DFT results

| Formula | Symmetry | Case | Functional | Result | observed |
|---|---|---|---|---|---|
| RuB2-type osmium diboride | - | (001) plane strained biaxially by -1% | DFT-PBEsol | calculated band gap 0.0 eV | unstrained OsB2 (Pmmn): band gap = 0 eV (a metal, no gap) |
| Ti2WO6 | #5 | - | MS-B86bl | net moment 0.2 μB per atom | - |
| Y4SbAs3 | #221 | - | PET-OMAD-S (machine-learned potential) | transverse speed of sound in a polycrystal 2.680 km/s; elastic Debye temperature 302.3 K | - |
| GeSiO4 | #109 | -2% strain applied along the [110] axis | evGW@r²SCAN | calculated smallest direct gap 6.824 eV | - |
| tetragonal silicon disulfide | #122 | +1.6% equibiaxial strain in (100), other strain components zero | HSE06+BSE | refractive index at 589 nm with excitons 2.483 | - |
| CuIrSc2 | #225 | - | DFT (r2SCAN) | density of states within about 0.2 eV of the Fermi level 0.554 states/eV per atom; mean Fermi velocity 5.175 10⁵ m/s | - |
| Ag3TeO4F | #215 | - | optPBE-vdW | energy of formation -0.7 eV per atom | - |
| skippenite (Bi2Se2Te) | #166 | (0001) plane strained biaxially by +0.75% | DFT (LDA) | energy relative to the unstrained cell 0.756 meV/atom; mean in-plane stress, positive in tension 0.577 GPa | - |